As measured, NaVO2 (C2/m) has an ordered moment of 0.98 μB (powder, for V). Calculations on NaVO$_2$ (space group C2/m, no. 12) with DFT (PBE) yield a DOS within ~0.4 eV of E$_F$ of 0.537 states/eV per atom and a largest local magnetic moment (spin contribution) of 1.265 μ_B.
With DFT (PBE), we obtain for CrO$_2$ (space group P4$_2$nm, no. 102) (remark: not the ground state) a DOS within ~0.4 eV of E$_F$ of 0.528 states/eV per atom and a largest local magnetic moment (spin contribution) of 1.557 μ_B.
Calculations on Pt$_8$GeSi$_7$ (space group Pm, no. 6) (-3% uniaxial deformation along [001]) with DFT (PBE) yield a DOS within ~0.4 eV of E$_F$ of 0.254 states/eV per atom.
Calculations on WMoN$_2$ (space group P6$_3$/mmc, no. 194) with DFT-LDA yield a DOS within ~0.4 eV of E$_F$ of 0.377 states/eV per atom and an energy difference ΔE with respect to the P3m1 arrangement having 12% dissimilar-atom pairs of 34.55 meV/atom.
Calculations on MgCdC$_{12}$ (space group P6/mmm, no. 191) with DFT (PBE) (remark: doubtful: it relaxed to a cell whose proportions differ from the given one's by over 8%) yield a DOS within ~0.4 eV of E$_F$ of 0.145 states/eV per atom.
With DFT (PBE), we obtain for MnSe$_2$ (space group Fd$\bar{3}$m, no. 227) a DOS within ~0.4 eV of E$_F$ of 0.371 states/eV per atom, a spin polarisation near the Fermi level of -4.29 %, a G$_{VRH}$ of 16.22 GPa, a VRH Young's modulus of 41.76 GPa, a single-crystal elastic constant C11 of 51.47 GPa and a single-crystal elastic constant C12 of 23.25 GPa.
Calculations on RbNb$_4$O$_5$F (space group P4/mmm, no. 123) (at the lattice parameters of KNb$_4$O$_5$F) with SCAN yield a DOS within ~0.4 eV of E$_F$ of 0.200 states/eV per atom.
With PW91, we obtain for MoSn$_3$S$_8$ (space group R$\bar{3}$m, no. 166) ((0001) biaxial strain, ε = +1.2%) a DOS within ~0.4 eV of E$_F$ of 0.478 states/eV per atom.
With PBE+D3(BJ), we obtain for W$_2$Sn$_2$S$_3$Se$_5$ (space group P3m1, no. 156) (8 GPa) a DOS within ~0.4 eV of E$_F$ of 0.297 states/eV per atom.
With rev-vdW-DF2, we obtain for TaMoSn$_2$S$_8$ (space group Pmm2, no. 25) ((010) biaxial strain, ε = -0.5%) a DOS within ~0.4 eV of E$_F$ of 0.442 states/eV per atom, a ΔE vs. the undeformed cell of 0.388 meV/atom and a mean in-plane stress σ$_∥$ (positive = tensile) of -0.456 GPa.
Calculations on Ta$_2$Si$_4$C$_5$Ge (space group P3m1, no. 156) with r2SCAN meta-GGA yield a DOS within ~0.4 eV of E$_F$ of 0.313 states/eV per atom.
Calculations on Ti$_3$Mo$_3$Al$_2$C$_4$ (space group P$\bar{3}$m1, no. 164) with DFT-LDA yield a DOS within ~0.4 eV of E$_F$ of 0.397 states/eV per atom.
Calculations on Cu$_2$SiO$_4$ (space group I4$_1$/amd, no. 141) (+1.5% uniaxial deformation along [001]) with DFT (PBE) yield a DOS within ~0.4 eV of E$_F$ of 0.176 states/eV per atom, a spin polarisation near the Fermi level of -7.10 % and a largest local magnetic moment (spin contribution) of 0.602 μ_B.
With DFT-LDA, we obtain for Cu$_8$S$_7$Se (space group P3m1, no. 156) a DOS within ~0.4 eV of E$_F$ of 0.709 states/eV per atom.
Calculations on Si8C7Ge (space group Pm) with DFT (PBE) yield a DOS within ~0.4 eV of E$_F$ of 0.076 states/eV per atom.
Calculations on BaSr$_2$Ta$_3$O$_9$ (space group P4/mmm, no. 123) (at the lattice parameters of BaSr$_2$Ru$_3$O$_9$) with DFT (PBE) (remark: doubtful) yield a DOS within ~0.4 eV of E$_F$ of 0.213 states/eV per atom.
With PBE+D3(BJ), we obtain for TaPt$_4$S$_{10}$ (space group C2/m, no. 12) ((100) biaxial strain, ε = -2%) (remark: doubtful) a DOS within ~0.4 eV of E$_F$ of 0.260 states/eV per atom.
With DFT-LDA, we obtain for Zr3CN2 (space group C2/m) (on the lattice of Ti3CN2) a DOS within ~0.4 eV of E$_F$ of 0.230 states/eV per atom.
With r2SCAN meta-GGA, we obtain for Ru$_2$CoNiSi$_8$ (space group P2/m, no. 10) a DOS within ~0.4 eV of E$_F$ of 0.350 states/eV per atom.
Calculations on TiVSi$_2$ (space group Pmm2, no. 25) ((010) in-plane biaxial strain of +2.4%, no out-of-plane cell relaxation) with DFT (PBE) yield a DOS within ~0.4 eV of E$_F$ of 0.742 states/eV per atom, a ΔE vs. the undeformed cell of 13.31 meV/atom and a mean in-plane stress σ$_∥$ (positive = tensile) of 6.291 GPa.
Calculations on VW$_2$NbS$_8$ (space group Pmm2, no. 25) ((010) biaxial strain, ε = -0.8%) with PBE+D3(BJ) yield a DOS within ~0.4 eV of E$_F$ of 0.335 states/eV per atom, a spin polarisation near the Fermi level of -10.02 %, a largest local magnetic moment (spin contribution) of 0.562 μ_B, a ΔE vs. the undeformed cell of 1.800 meV/atom and a mean in-plane stress σ$_∥$ (positive = tensile) of -2.082 GPa.
With DFT (PBEsol), we obtain for TaMo$_5$N$_6$ (space group P3m1, no. 156) a DOS within ~0.4 eV of E$_F$ of 0.716 states/eV per atom.
With DFT (PBE), we obtain for Li$_2$NiCo$_3$O$_8$ (space group R3m, no. 160) a DOS within ~0.4 eV of E$_F$ of 0.573 states/eV per atom, a spin polarisation near the Fermi level of 19.31 % and a largest local magnetic moment (spin contribution) of 1.507 μ_B.
With DFT (PBEsol), we obtain for cubic AgIn$_5$S$_8$ ((001) biaxial strain, ε = +1%) (remark: doubtful) a DOS within ~0.4 eV of E$_F$ of 0.036 states/eV per atom.